DFT results

[DFT (LDA)] triclinic TiHfGe₂O₈ in #2 (remark: doubtful: it includes the strain energy of another functional's geometry): formation enthalpy = -2.76 eV per atom
[DFT-PBEsol] Fe, (110)-oriented film, roughly 10 angstroms thick: calculated band gap = 0.00 eV
[DFT-r2SCAN] YbBiSb in Amm2, (010) surface, 9.1 Å film (remark: doubtful: it includes the strain energy of another functional's geometry): surface formation energy = 0.77 J m⁻²
[r2SCAN+rVV10] tetragonal Ni₃CoSi₈ in #123: D(E) averaged from about 0.4 eV below to about 0.4 eV above EF = 0.151 states/eV per atom
[PET-OMat-S (machine-learned potential)] TiO₂(B): average volume per atom = 12.2 A^3/atom [measured: TiO2 (P42/mnm): volume 10.39 Å³/atom (300 K, diffraction)]
[DFT-r2SCAN] L12 Ni3Pt in Pm-3m: D(E) averaged from about 0.4 eV below to about 0.4 eV above EF = 1.173 states/eV per atom, spin polarization around the Fermi energy = -72.34 %, largest single-site spin moment (m_max) = 0.873 Bohr magnetons
[DFT-PBEsol] covellite CuS in #194, substitutional phosphorus impurity at the sulfur site (5-fold site), 1/18 substitution: a = 3.741 Å, unit cell dimension c = 16.21 Å, ⟨dNN⟩ (dopant site, 5-fold coordination) = 2.193 Å, atomic volume change ΔΩ/Ω0 = -0.044 %
[DFT-PBE] zinc-blende InP(1 1 0) in #216, film 8.4 angstroms in thickness: E_vac − E_VBM = 5.25 eV [measured: ionisation energy 5.69 eV (zincblende, (110) face, 300 K, photoemission)]